DFT results

VBiLi2O6 (space group P4/m, #83), under 6 GPa | optB88-vdW | V/N: 11 Å3/atom
disilicon dinitride oxide (space group Cmc2_1, #36), biaxially strained by -0.8% in the (001) plane | PET-MAD-S 1.6 (machine-learned potential) | V/N: 12 Å3/atom [experiment: unstrained Si2N2O (Cmc21): volume = 11.70 Å³/atom (diffraction)]
AuTe2I (space group Pmma, #51), biaxially strained by -2.4% in the (001) plane | DFT-PBE | V/N: 32 Å3/atom [experiment: unstrained AuTe2I (Pmma): volume = 30.24 Å³/atom (diffraction)]
YSc6N7 (space group R-3m, #166) | PET-OMAD-S (machine-learned potential) | V/N: 12 Å3/atom
In2Ga2SbBi3 (space group Pm, #6) | DFT-PBEsol | V/N: 27 Å3/atom
Hf2ZrSe6 (space group P-3m1), +0.8% biaxial strain in the (0001) plane | rev-vdW-DF2 | V/N: 26 Å3/atom
ordered W0.5Mo0.5S2 (space group P-6m2, #187), biaxially strained by +1% in the (0001) plane | PBE+D3(BJ) | V/N: 18 Å3/atom
In2AuSb2 (space group P-3m1, #164), under 1 GPa | DFT-PBE (remark: doubtful: the cells may differ in a second way, such as a distortion that only some of them made, so their differences needn't come from the stated change) | V/N: 25 Å3/atom
strontium gallium tantalate (space group C2/m, #12) | SevenNet-0+D3(BJ) (machine-learned potential) | V/N: 12 Å3/atom [experiment: Sr2GaTaO6 (I4/m): volume = 12.27 Å³/atom (298 K, diffraction)]
AgNa2KO2 (space group I4mm, #107) | MACE-MPA-0+D3(BJ) (machine-learned potential) | V/N: 18 Å3/atom
antifluorite Li2Te (space group Fm-3m), at 1.5 GPa | DFT-r2SCAN | V/N: 22 Å3/atom [experiment: Li2Te (Fm-3m) at ambient pressure: volume = 22.93 Å³/atom (diffraction)]
cubic Laves phase Mo2Hf | SevenNet-l3i5 (machine-learned potential) | V/N: 18 Å3/atom [experiment: volume = 17.93 Å³/atom (diffraction)]
Pb2CoWS6 (space group Fm-3m), at 8 GPa | AM05 | V/N: 18 Å3/atom
Zr2HfN3 (space group I4/mmm, #139), -1.6% strain applied along the [001] axis | DFT-PBEsol | V/N: 12 Å3/atom
palladium monoxide (space group Fm-3m, #225) | DFT-PBE | V/N: 12 Å3/atom [experiment: PdO (P42/mmc): volume = 12.23 Å³/atom (diffraction)]
Mo4N3 (space group I4/mmm, #139) | DFT-PBEsol | V/N: 11 Å3/atom
Zr2Hf2Si3Ge (space group Pm, #6), biaxially strained by +2.4% in the (001) plane | PET-MAD-S 1.6 (machine-learned potential) | V/N: 18 Å3/atom
SnZrSr2O6 (space group I4/m, #87) | DFT-r2SCAN | V/N: 14 Å3/atom
D03 NiFe3, under 9 GPa | EAM (force field) | V/N: 11 Å3/atom
rock-salt hafnium monoboride (space group Fm-3m, #225) | revPBE | V/N: 14 Å3/atom
Y3AgS3TeSe (space group P-6, #174) | DFT-PBEsol | V/N: 36 Å3/atom
Sn4Pt (space group Ccce, #68), biaxially strained by -1% in the (001) plane | DFT-PBEsol | V/N: 23 Å3/atom [experiment: unstrained Sn4Pt (Ccce): volume = 23.39 Å³/atom (diffraction)]
alpha-germanium | DFT-r2SCAN | V/N: 23 Å3/atom [experiment: volume = 22.64 Å³/atom (298 K, diffraction)]
perovskite barium tin oxide | DFT-PBEsol | V/N: 15 Å3/atom [experiment: volume = 13.87 Å³/atom (diffraction)]
In5P2As3 (space group Imm2) | GFN1-xTB (tight binding) | V/N: 27 Å3/atom
Ru3Sr2BaO9 (space group Cmmm, #65) | DFT-PBE | V/N: 13 Å3/atom
BaSiN2 (space group Cmce, #64) | DFT-PBE | V/N: 16 Å3/atom [experiment: volume = 15.09 Å³/atom (150 K, diffraction)]
Al6CoIr3 (space group P3m1, #156) | PET-OMat-S (machine-learned potential) | V/N: 15 Å3/atom
ScAgO2 (space group P3m1, #156) | DFT-r2SCAN | V/N: 15 Å3/atom
Heusler AuCuZn2 (space group Fm-3m) | SevenNet-l3i5 (machine-learned potential) | V/N: 15 Å3/atom [experiment: volume = 14.26 Å³/atom (diffraction)]
ordered Sc0.5In0.5N (space group P4/mmm, #123) | DFT (LDA) | V/N: 12 Å3/atom
delta-SnAu, biaxially strained by -4.5% in the (11-20) plane | WC | V/N: 22 Å3/atom [experiment: unstrained SnAu (P63/mmc): volume = 22.35 Å³/atom (diffraction)]